Calculated properties

CdBrI, sheet, biaxial strain ε_∥ = -0.8% by PET-OMat-S (machine-learned potential) (remark: without LO-TO splitting) → maximum zone-center phonon frequency (no LO-TO splitting) 155 cm⁻¹
Bi2O2Se in I4/mmm, -1.5% uniaxial strain along [001] by DFT (PBE) (remark: without LO-TO splitting) → maximum zone-center phonon frequency (no LO-TO splitting) 416 cm⁻¹
Cd2AuAg in Fm-3m, constrained to the Mg2AuAg lattice by DFT (PBE) (remark: without LO-TO splitting) → maximum zone-center phonon frequency (no LO-TO splitting) 137 cm⁻¹
cubic BaZrO3 in Pm-3m by DFT (PBE) (remark: without LO-TO splitting) → maximum zone-center phonon frequency (no LO-TO splitting) 469 cm⁻¹ [measured: highest zone-centre phonon 516 cm⁻¹ (cubic perovskite, single crystal, infrared reflectivity with Kramers-Kronig analysis)]
SiNbCN in R3m by PET-OMat-S (machine-learned potential) (remark: without LO-TO splitting) → maximum zone-center phonon frequency (no LO-TO splitting) 714 cm⁻¹
ordered Zr0.5Ti0.5O2 in Pmma, (001) biaxial strain, ε_∥ = -4.5%, ε_⊥ = 0 by r2SCAN meta-GGA (remark: without LO-TO splitting) → maximum zone-center phonon frequency (no LO-TO splitting) 818 cm⁻¹ [measured: unstrained Zr0.5Ti0.5O2 (zirconium titanate, Zr/Ti disordered, Pbcn): highest zone-centre phonon 790 cm⁻¹ (powder, Raman spectroscopy)]
1T-HfSe2 in P-3m1, (0001) biaxial strain, ε_∥ = -1.5%, ε_⊥ = 0 by DFT-LDA (remark: without LO-TO splitting) → maximum zone-center phonon frequency (no LO-TO splitting) 227 cm⁻¹
CsAuSe in Cmcm by DFT (PBE) (remark: without LO-TO splitting) → maximum zone-center phonon frequency (no LO-TO splitting) 225 cm⁻¹
beta-CoGa by DFT (PBE) (remark: without LO-TO splitting) → maximum zone-center phonon frequency (no LO-TO splitting) 228 cm⁻¹
LaBi in Fm-3m by RPBE (remark: without LO-TO splitting) → maximum zone-center phonon frequency (no LO-TO splitting) 97 cm⁻¹
CaCO3 in R3m by MACE-MPA-0 (machine-learned potential) (remark: without LO-TO splitting) → maximum zone-center phonon frequency (no LO-TO splitting) 1414 cm⁻¹ [measured: CaCO3 (Pnma): highest zone-centre phonon 1575 cm⁻¹ (298 K, Raman spectroscopy)]
In2GaAlSe6 in P-6m2 by MACE-MPA-0+D3(BJ) (machine-learned potential) (remark: without LO-TO splitting) → maximum zone-center phonon frequency (no LO-TO splitting) 336 cm⁻¹
SrSnO3 in Pm-3m, under 20 GPa pressure by rigid-ion Morse (force field) (remark: without LO-TO splitting) → maximum zone-center phonon frequency (no LO-TO splitting) 870 cm⁻¹
PtIrSi in F-43m by SevenNet-l3i5 (machine-learned potential) (remark: without LO-TO splitting) → maximum zone-center phonon frequency (no LO-TO splitting) 303 cm⁻¹
BiTeCl in P63mc by DFT-LDA (remark: without LO-TO splitting) → maximum zone-center phonon frequency (no LO-TO splitting) 196 cm⁻¹
TiAl3-type TaGa3, biaxially strained by +2% in the (001) plane by DFT (PBEsol) (remark: without LO-TO splitting) → maximum zone-center phonon frequency (no LO-TO splitting) 205 cm⁻¹
CuAlSe2 in R-3m by DFT (PBEsol) (remark: without LO-TO splitting) → maximum zone-center phonon frequency (no LO-TO splitting) 373 cm⁻¹
OsIrGe in P4/nmm by SevenNet-l3i5 (machine-learned potential) (remark: without LO-TO splitting) → maximum zone-center phonon frequency (no LO-TO splitting) 296 cm⁻¹
ordered Sr0.5Ca0.5SnO3 in Fm-3m by MACE-MPA-0 (machine-learned potential) (remark: without LO-TO splitting) → maximum zone-center phonon frequency (no LO-TO splitting) 799 cm⁻¹
ordered Hf0.5Zr0.5NF in P-4m2, uniaxial strain ∥ [110]: +3%, transverse dimensions constant by DFT (PBEsol) (remark: without LO-TO splitting) → maximum zone-center phonon frequency (no LO-TO splitting) 638 cm⁻¹
K2SnWO6 in Fm-3m by PET-OMat-S (machine-learned potential) (remark: without LO-TO splitting) → maximum zone-center phonon frequency (no LO-TO splitting) 855 cm⁻¹
AlAs by DFT (PBE) (remark: without LO-TO splitting) → maximum zone-center phonon frequency (no LO-TO splitting) 346 cm⁻¹ [measured: highest zone-centre phonon 363 cm⁻¹ (zinc blende, Raman)]
SnSi5 in I-4m2, constrained to the GeSi5 lattice by DFT (PBEsol) (remark: without LO-TO splitting) → maximum zone-center phonon frequency (no LO-TO splitting) 522 cm⁻¹
Pb2HfGeSi2N8 in Cm by MACE-MPA-0 (machine-learned potential) (remark: without LO-TO splitting) → maximum zone-center phonon frequency (no LO-TO splitting) 743 cm⁻¹